DFT results

* orthorhombic strontium hafnate (Pnma): DD-r2SCANH with spin-orbit coupling calculated electronic band gap 6.86 eV; vs lab value: SrHfO3 (Pnma): band gap 6.1 eV (film, spectroscopic ellipsometry)
* La₄Pd₂ThTe₈ (P2): G0W0 with spin-orbit coupling calculated electronic band gap 1.48 eV